Computed values

formula & space group & system & method & remark & high-frequency dielectric constant & experiment \\
\hline
cubic sodium chlorate & - & - & r²SCAN+D3 & - & 2.35 & electronic permittivity = 2.26 (square of refractive index, labelled sodium D line) \\
diopside (calcium magnesium metasilicate) & #15 & - & HSE & - & 2.77 & - \\
scheelite-type barium tungstate & #88 & - & r²SCAN & - & 3.26 & - \\
orthorhombic cesium lead bromide & - & - & r²SCAN0 & - & 3.75 & - \\
bromellite (beryllium oxide) & - & - & r²SCANh & - & 2.90 & electronic permittivity = 2.95 (square of refractive index) \\
terbium manganite (TbMnO3) & #62 & - & PBE0 & - & 4.76 & electronic permittivity = 5.07 (orthorhombic distorted perovskite, single crystal, along a, infrared reflectivity) \\
rock-salt strontium selenide & #225 & r2SCAN+rVV10 optimized structure & r²SCAN+rVV10 with independent particles and G0W0's gap & - & 4.26 & electronic permittivity = 4.9 (rock-salt) \\
lithium triniobate (LiNb3O8) & #14 & - & PBE0 & - & 4.70 & - \\
scheelite SrWO4 & I41/a & - & B3LYP & - & 3.15 & - \\
spinel CoCr2O4 & Fd-3m & - & revPBE+D3 & D3 may have made this false & 10.3 & - \\
cubic magnesium stannide & - & r2SCAN-optimized structure & r²SCAN with spin-orbit coupling & by independent particles and with the shift to HSE06's gap & 15.5 & electronic permittivity = 15.5 \\
CdCl2-type nickel(II) iodide & - & - & GGA-PBEsol & - & 19.8 & - \\
cubic aluminum phosphide & - & r2SCAN-optimized structure & r²SCAN with independent particles and r²SCAN's gap & - & 7.64 & electronic permittivity = 7.54 \\
zinc-blende InAs & F-43m & on the r2SCAN+rVV10 structure & HSE & on the structure from r²SCAN+rVV10 & 11.9 & electronic permittivity = 11.7 \\
thenardite (Na2SO4) & Fddd & - & PBE+D3 & - & 2.27 & - \\
LiAl(PO4)(OH) & P-1 & - & r²SCANh & - & 2.59 & - \\
Ag6Mo10O33 & #2 & using r2SCAN+D4 cell and atomic positions & r²SCAN & - & 5.10 & - \\
rock-salt strontium sulfide & - & - & r²SCANh & - & 4.15 & electronic permittivity = 4.4 (rock-salt) \\
tetragonal scheelite BVO & - & - & r²SCAN+D3 & - & 6.50 & - \\
BaY2CuO5 & Pnma & on the r2SCAN+rVV10 structure & HSE & on the structure from r²SCAN+rVV10 & 4.19 & - \\
boron carbide (B4C) & #8 & r2SCAN-optimized structure & r²SCAN with independent particles and HSE06's gap & - & 6.64 & - \\
scheelite-type SrMoO4 & I41/a & - & HSE & - & 3.27 & - \\
CdCl2-type ferrous chloride & - & - & HSEsol & - & 3.19 & - \\
KF & Fm-3m & - & r²SCAN0 & - & 1.87 & electronic permittivity = 1.85 \\
rutile manganese(II) fluoride & - & using the r2SCAN+U-optimized structure & r²SCAN+U with independent particles and HSE06's gap & - & 2.24 & electronic permittivity = 2.25 (rutile, single crystal, along c, infrared reflectivity) \\
LiF & Fm-3m & - & HSE06+D3 & - & 1.98 & electronic permittivity = 1.9 (cubic) \\
Ba3O13V4 & #15 & - & revPBE+D3 & - & 3.47 & - \\
Mn4Nb2O9 & #165 & - & BLYP & - & 7.38 & - \\
dolomite calcium magnesium carbonate & - & - & r²SCAN & - & 2.64 & - \\
alpha-cesium chloride & - & using r2SCAN+D4 cell and atomic positions & r²SCAN & - & 2.72 & electronic permittivity = 2.6 (CsCl type, infrared reflectivity oscillator fit) \\
Li2SO4·H2O & #4 & - & DFT-LDA & - & 2.37 & - \\
NdAlO3 & R-3c & - & HSE & - & 4.07 & - \\